Simulation summary

[MACE-MPA-0 (machine-learned potential)] NbPtNi (space group Imm2): shear modulus (Hill average) = 81.49 GPa, Young's modulus (Hill average) = 217.4 GPa, Poisson's ratio (Hill average) = 0.334, longitudinal speed of sound in a polycrystal = 5.017 km/s, transverse speed of sound in a polycrystal = 2.504 km/s, elastic Debye temperature = 340.9 K
[PW91] AuCrS₂ (space group #160): volume = 18.4 Å³ per atom [lab value: volume 18.78 Å³/atom (diffraction)]
[EAM (force field)] FeCoPtNi (space group #47), -1.6% biaxial strain in the (010) plane: energy relative to the unstrained cell = 2.655 meV/atom, mean in-plane stress, positive in tension = -2.396 GPa
[LDA] Bi₂Se₂Te, sheet, -2% biaxial strain in its plane: ionization potential = 5.97 eV
[PBE] LiSr₃SbO₆ (space group #167): density = 5.078 g/cm³, mean distance to the nearest neighbour = 2.172 Å, lattice constant a = 9.879 Å, lattice constant c = 11.32 Å, mean distance from the Sb site to its 6 nearest neighbours = 2.023 Å
[vdW-DF2] RuCoPtAl3 (space group P4mm) (remark: doubtful: it includes the strain energy of another functional's geometry): formation energy = -0.71 eV per atom
[PBEsol] zirconium oxide (ZrO₂) (space group #12), on the lattice of TiO2: mean distance to the nearest neighbour = 1.902 Å, mean distance from the Zr site to its first shell of neighbours = 1.975 Å
[PBE] GeSiN₂O (space group #8), -1% uniaxial strain along [100]: longest distance from N to its first shell of neighbours = 1.851 Å, mean transverse strain = 0.166 %
[r2SCAN] GaAlO₃ (space group #221): volume = 9.5 Å³ per atom
[PET-OMat-S (machine-learned potential)] Fe₆AlSbN₂ (space group #225): bulk modulus = 98 GPa
[PBE] cementite (triiron carbide) (space group #62), -1% uniaxial strain along [001]: net magnetic moment = 1.40 μB per atom [lab value: unstrained Fe3C (cementite, Pnma): saturation moment per atom 1.2 μB (291 K, average per Fe atom at 18 C)]
[HSE06] hafnium zirconate (HfZrO₄) (space group #115): calculated band gap = 5.90 eV